zinc-blende CdS (F-43m) by HSEsol -> calculated least direct gap 2.03 eV, density 4.87 g/cm³, energy above competing phases -411 meV/atom; vs expt.: band gap = 2.42 eV (sphalerite, 298 K), density = 4.82 g/cm³ (cubic)
Mg₆NiO₈ (Fm3̄m) by r2SCAN+U -> calculated least direct gap 2.41 eV
Lu2SbO3Br3 (C2/m) by hybrid DFT (HSE06) -> calculated least direct gap 3.43 eV
VNBr₂ (C2/m) by r2SCAN+rVV10 -> calculated least direct gap 1.92 eV
K₂MnCl₂F₄ (I4/mmm) by hybrid DFT (HSE06) -> calculated least direct gap 3.23 eV
Na₂In₂SiS₆ (I4̄2d) by r2SCAN+rVV10 -> calculated least direct gap 3.15 eV; vs expt.: Na2In2SiS6 (monoclinic, Cc): band gap = 3.27 eV
Cs₂SrMgBi₂ (P2₁/m) by hybrid DFT (HSE06) -> calculated least direct gap 1.31 eV
BaPa₂O₆ (P6₃/mmc) by hybrid DFT (HSE06) -> calculated least direct gap 5.02 eV, calculated band gap with spin-orbit coupling 4.73 eV
Cs₃(N₃)Se (P4̄2₁m) by hybrid DFT (HSE06) -> calculated least direct gap 2.66 eV
β-Ga₂O₃ (C2/m) by hybrid DFT (HSE06) -> calculated least direct gap 4.17 eV, density 5.91 g/cm³, energy above competing phases -320 meV/atom; vs expt.: smallest direct gap = 4.9 eV (β, ARPES), density = 5.863 g/cm³ (β)
Sr₂Mg(BO₃)₂ (C2/m) by hybrid DFT (HSE06) -> calculated least direct gap 6.52 eV; vs expt.: optical gap = 7.21 eV (single crystal, UV cut-off edge in transmission)
KTaF₆ (P4₂/mcm) by hybrid DFT (HSE06) -> calculated least direct gap 8.65 eV